Computed values

[derived from a Pourbaix diagram (r²SCAN+U, with tabulated energies of ions and oxides)] CoTaO4 (I41md): maximum aqueous decomposition free energy per cobalt atom between 1.23 and 1.8 V at pH 0 = 1.00 eV